In₂PSb (112̄0) surface (R3̄m), 6.0 Å thin film / PBE+D4 (remark: doubtful: it includes the strain energy of another functional's geometry) / surface energy: 0.77 J/m²
Pb₂SSe (C2/m), Al substituting for Pb (next to 2 S and 4 Se), doped with 12.5% aluminum / LDA / calculated widest gap near the Fermi level: 0.471 eV / calculated gap between filled and empty levels: 0.000 eV [observed: undoped PbS0.5Se0.5 (alloy, Fm-3m): band gap 0.33 eV (300 K)]
sillimanite (Al2SiO5) (Pnma), neutral Si-on-Al antisite (6-fold site), 32-atom cell, from the pure elements / GGA-PBEsol / defect formation energy: 4.68 eV
Ca₂TiSnO₆ (R3) / PBEsol+U (remark: doubtful) / hole mass (harmonic mean over directions): 2.386 m_e
4H-stannic sulfide (P6₃mc) / PBE+D3(BJ) / volume: 22.5 Å³ per atom
Ta₂V (001) surface (Fmmm), 13.3 Å thin film / GGA-PBEsol / mean distance to the nearest neighbour: 2.622 Å / distance between the film's outermost nuclei: 10.74 Å / shortest distance between two atoms: 2.596 Å
TaW₂ (Fmmm) / GGA-PBE / lattice constant a: 3.216 Å / lattice constant b: 4.574 Å / lattice constant c: 13.63 Å / density: 18.18 g/cm³ / mean distance to the nearest neighbour: 2.750 Å / shortest distance between two atoms: 2.728 Å
CrSi2 (I4/mmm), (110) surface, 10.9 Å film / GGA-PBE (remark: doubtful) / density of states within about 0.2 eV of the Fermi level: 0.649 states/eV per atom